crystal, space group, case, theory, mean atomic volume [Å^3/atom], experiment
MgZnGa6, "P4/mmm, No. 123", -, DFT (r2SCAN), 17, -
Zr2Pd4ZnAl, P-3m1, -, HSEsol, 17, -
B2NP, Pmc21, +3.6% biaxial strain in the (001) plane, PET-OMat-S (machine-learned potential), 9, -
Ag2ZnSnS4, "I-4, No. 82", -, r2SCAN+D3(BJ)-ATM, 23, -
Sn2PbSiO8, "Cmmm, No. 65", -, DFT-PBEsol, 11, -
BaLa2Ru, "R3m, No. 160", -, BEEF-vdW, 39, -
YZnGa, P63mc, -, MS2, 20, -
MgTe, "F-43m, No. 216", uniaxial strain ∥ [110]: +2%, DFT-PBEsol, 34, unstrained MgTe (P63mc): volume = 33.00 Å³/atom (diffraction)